At the PBEsol level, tetragonal Re8Ge (space group I4/mmm) (remark: without LO-TO splitting) shows a top zone-centre optical mode of 208 cm-1.
According to HSE06, tetragonal NaLiBeGeSe4 (space group I-4) (-1% uniaxial strain along [001]) has a computed band gap of 3.1 eV.
At the r2SCAN+rVV10 level, tetragonal Sc8Fe2InGa5 (space group I4/mmm) shows an enthalpy of formation of -0.5 eV/atom.
At the PET-MAD-S 1.6 (machine-learned potential) level, tetragonal MgPd5Ga2 (space group I4/mmm) (on the lattice of MgPd5Cd2) shows an arithmetic mean of the Voigt and Reuss shear moduli of 35.65 GPa, a Hill-averaged Young's modulus of 93.89 GPa, an elastic stiffness constant C11 of 127.9 GPa, an elastic stiffness constant C12 of 56.93 GPa, an elastic stiffness constant C13 of 71.22 GPa and an elastic stiffness constant C33 of 114.6 GPa.
At the r2SCAN level, hexagonal BaAuSn (space group P63/mmc) shows an electronic DOS in a window of about ±0.2 eV centered on the Fermi energy of 1.051 states/eV per atom.
According to rVV10, monoclinic C28H20N2O2S2 (space group P21/c) (remark: without LO-TO splitting) has a top zone-centre optical mode of 3153 cm-1.
According to HSE06, CsCl-type IrAl (+1.5% biaxial strain in the (111) plane) has a computed band gap of 0.0 eV.
According to LDA, Ir2Pt7 (space group P-31m) (remark: doubtful: it includes the strain energy of another functional's geometry) has an enthalpy of formation of 0.1 eV/atom.
At the PET-MAD-S 1.6+D3(BJ) (machine-learned potential) level, tetradymite-type Bi2Te2Se (space group R-3m) (+4.5% uniaxial strain along [11-20], other dimensions held) shows a total energy per atom referenced to zero strain of 12.29 meV/atom and a stress along the uniaxial loading direction (positive for tension) of 2.551 GPa.
According to r2SCAN+rVV10, monoclinic MgCd2Cl6 (space group C2/m) has a hole eff. mass (directional harmonic avg.) of 1.656 mₑ.
At the PBEsol level, orthorhombic NbV2Ge6 (space group C222) (-2.25% biaxial strain in the (010) plane) shows an atomic volume of 14 A^3/atom.
Experimentally, YPd3 (Pm-3m) has a band gap of 0 eV (a metal, no gap). According to WC, L12 YPd3 (space group Pm-3m) has a computed band gap of 0.0 eV.
At the MACE-MPA-0 (machine-learned potential) level, monoclinic MnTiVO4 (space group Cm) shows an atomic volume of 11 A^3/atom.
At the r2SCAN+rVV10 level, orthorhombic Hf4O4TeS3 (space group Amm2) (remark: doubtful: it includes the strain energy of another functional's geometry) shows an E − E(I4mm order, 57% unlike pairs) of 3.320 meV/atom.
According to PBEsol+U, trigonal TlNiAlF6 (space group P312) (+1.2% biaxial strain in the (0001) plane) has a net magnetization of 0.2 μ_B/atom.
According to PET-OMat-S (machine-learned potential), a sheet of BiSbTe3 (+4% uniaxial strain along a shortest lattice vector, other dimensions held) has a total energy per atom referenced to zero strain of 7.932 meV/atom and a uniaxial stress (tension positive) of 1.835 N/m.
At the PET-OMat-S (machine-learned potential) level, orthorhombic Fe14CoCd (space group Cmmm) (-1.2% biaxial strain in the (001) plane) shows a total energy per atom referenced to zero strain of 3.134 meV/atom and an avg. in-plane stress (+ = tension) of -3.459 GPa.
At the HSE06+D3(BJ) level, TeSe3O8 (space group Pm) (+2% uniaxial strain along [010]) shows a computed band gap of 4.7 eV.
According to HSEsol, monoclinic Co2Ag2CuRu (space group C2/m) has a computed band gap of 0.0 eV.
According to PBEsol, cubic W3Pb (space group Pm-3n) (+0.5% biaxial strain in the (111) plane) has an atomic volume of 17 A^3/atom.
According to SevenNet-0 (machine-learned potential), tetragonal BeMnS2 (space group I-42d) has an arithmetic mean of the Voigt and Reuss shear moduli of 28.21 GPa, a Hill-averaged Young's modulus of 75.28 GPa, a Hill-averaged Poisson ratio of 0.334, an aggregate compressional wave velocity VP of 6.135 km s⁻¹, a vt (polycrystal) of 3.060 km s⁻¹ and a Debye characteristic temperature from elastic data of 392.6 K.
In the lab, unstrained InTe (Fm-3m) shows a volume of 29.22 Å³/atom (diffraction). According to r2SCANh, TlSe-type indium(II) telluride (-2.4% biaxial strain in the (100) plane) has an atomic volume of 32 A^3/atom.
At the MACE-MPA-0 (machine-learned potential) level, cubic ZrPt7 (space group Fm-3m) (+3% uniaxial strain along [111]) shows a total energy per atom referenced to zero strain of 10.33 meV/atom and a stress along the uniaxial loading direction (positive for tension) of 6.804 GPa.
According to PET-OMAD-S (machine-learned potential), orthorhombic CsAlTe2 (space group Ama2) has a lowest ω_opt(Γ) (< 0 if imaginary) of 17.91 cm-1.